DFT results

crystal, space group, experimental value, method, calculated energy gap [eV]
Li5Hg2Bi5, "P4mm, #99", -, DFT-PBE, 0.00
Li2BeSbH, "R3m, #160", -, DFT-HSE06, 2.06
Na3Au3As2, "R-3m, #166", -, DFT-HSE06, 0.12
Na2ZnGe5, "I-42d, #122", -, DFT-HSE06, 0.99
SbBO3, "P21/c, #14", -, DFT-r2SCAN, 4.23
LiRh2Si, Fm-3m, -, DFT-r2SCAN, 0.00
Ba4HfSn3O12, "Im-3m, #229", -, DFT-r2SCAN, 3.13
Ag2WO4, P1, "Ag2WO4 (Fd-3m): band gap 3.21 eV (powder, diffuse reflectance)", DFT-HSE06, 3.01
YAs2O4Cl, "Amm2, #38", -, r2SCAN+rVV10, 2.89
BeZnSn2Sb4, "I-42m, #121", -, DFT-r2SCAN, 0.00
HgSnCl3, "C2/m, #12", -, DFT-HSE06, 3.02
AlVO4, "I-4, #82", -, DFT-HSE06, 5.02